DFT results

[DFT (PBE)] copper diphosphide (CuP2) (P21/c): b-axis lattice constant = 4.831 Å, c-axis lattice parameter = 7.549 Å, crystallographic angle β = 112.60 deg [observed: a = 5.8, b = 4.806, c = 7.526 Å (X-ray diffraction, on the paper's own axes)]
[r2SCAN0] GaY (Cmcm): length of lattice vector a = 4.333 Å, b-axis lattice constant = 10.836 Å, c-axis lattice parameter = 4.082 Å [observed: a = 4.302, b = 10.86, c = 4.073 Å (on the paper's own axes)]
[BEEF-vdW, under hydrostatic pressure] zircon-type terbium orthophosphate: bulk elastic modulus = 125 GPa
[DFT (r2SCAN)] delafossite CuGaO2 (R-3m): atomization energy per atom = 4.61 eV per atom
[r2SCAN+D3] NaCaB5O6(OH)6·5H2O (P-1): length of lattice vector a = 6.572 Å, b-axis lattice constant = 8.679 Å, c-axis lattice parameter = 12.678 Å, angle between the b and c axes = 105.41 deg, crystallographic angle β = 90.37 deg, lattice angle γ = 108.56 deg
[optB86b-vdW] hP12-WB2 (P63/mmc): bulk elastic modulus = 326 GPa [observed: bulk modulus 349 GPa (powder, ultrasonic)]
[DFT (PBEsol)] K2Mn(SO4)2·2H2O (P-1): calculated VBM–CBM gap = 2.44 eV
[optB86b-vdW] olivine-type Cd2GeO4 (Pnma): ΔEf = -1.49 eV per atom